Computed values

crystal, symmetry, case, functional, result, experimental value
Hf1 O4 Zn2, C2/m, -, DD-RSH-CAM+SOC, calculated min. direct gap 6.156 eV, -
MgHg2Zn3S6, P3m1, at 0.5 GPa, evGW0@r²SCAN, calculated min. direct gap 1.961 eV, -
NaGaAs, C2/m, at 1.5 GPa, HSE06 hybrid DFT, calculated min. direct gap 1.079 eV, -
Be4 Cd1 Te8 Zn3, P3m1, -, HSE06 hybrid DFT, calculated min. direct gap 2.351 eV, -
As4 Si1 Sn1 Zn2, I-42m, -0.8% biaxial strain parallel to (001), HSE06 hybrid DFT, calculated min. direct gap 0.792 eV; strain energy per atom 1.040 meV atom⁻¹; average in-plane stress (σ_xx + σ_yy)/2 (tensile > 0) -0.903 GPa, -
zinc cyanamide, R-3m, -0.8% biaxial strain parallel to (11-20), B3LYP, calculated min. direct gap 5.143 eV, -
O6 Pb1 S1 Sr1, P312, -, optB86b-vdW, calculated min. direct gap 1.509 eV, -
I1 La1 O4 Y2, P4/mmm, using the LaSb2O4I cell parameters, HSE06 hybrid DFT, calculated min. direct gap 3.128 eV, -
tetragonal lead titanate, P4mm, -, DFT (PBEsol), calculated min. direct gap 2.369 eV, -
Mg1 Se7 Y4, Cm, -, mBEEF, calculated min. direct gap 1.712 eV, -
Na2 S4 Sb1 Sc1, P2/m, using the Na2ScSbSe4 cell parameters, MS0, calculated min. direct gap 1.805 eV, -
Ge2 Hf1 O8 Sn1, Cmmm, -, r²SCAN0, calculated min. direct gap 4.887 eV, -
BN, F-43m, -, PBE0-1/3, calculated min. direct gap 12.17 eV, "BN (hexagonal (h-BN), P63/mmc): smallest direct gap 6.4 eV (film, 300 K, photocurrent spectroscopy)"
Ga1 N2 Sc1, P2/m, +1.2% biaxial strain parallel to (100), HSE06 hybrid DFT, calculated min. direct gap 2.395 eV; strain energy per atom 4.189 meV atom⁻¹; average in-plane stress (σ_xx + σ_yy)/2 (tensile > 0) 5.277 GPa, -
Cu1 In1 O3 Se1 Sr2, P4/nmm, -, GW (G0W0@r²SCAN), calculated min. direct gap 1.466 eV, "band gap 1.88 eV (powder, diffuse reflectance)"
Cs2SnI3Br, I4mm, -, DFT-LDA, calculated min. direct gap 0.697 eV, -
S2 Se4 Sn3, Cm, -, r²SCAN+D3(BJ), calculated min. direct gap 1.079 eV, -
chlorofluoromethane, P21, -, DD-PBE0, calculated min. direct gap 10.93 eV, -
RhSbSe, P213, -, HSE06 hybrid DFT, calculated min. direct gap 1.547 eV, -
Zr2Pt2GeSn, R3m, -, B3PW91, calculated min. direct gap 2.341 eV, -
Ba2 F1 O3 Sc1, P4/nmm, uniaxial strain ∥ [001]: -0.8%, HSEsol, "calculated min. direct gap 5.211 eV; strain energy per atom 0.340 meV atom⁻¹; uniaxial stress (+ tensile, − compressive) -0.874 GPa", -
CdPb3S2Se2, Pmm2, on the lattice of MgPb3S2Se2, HSE06 hybrid DFT, calculated min. direct gap 0.566 eV, -
Ge1 Si2, P-3m1, -1.5% biaxial strain parallel to (0001), HSE12, calculated min. direct gap 2.425 eV, -
Ca4 Mg1 Te5, Immm, "+2% biaxial strain parallel to (001), zero out-of-plane strain", HSE06 hybrid DFT, calculated min. direct gap 2.511 eV, -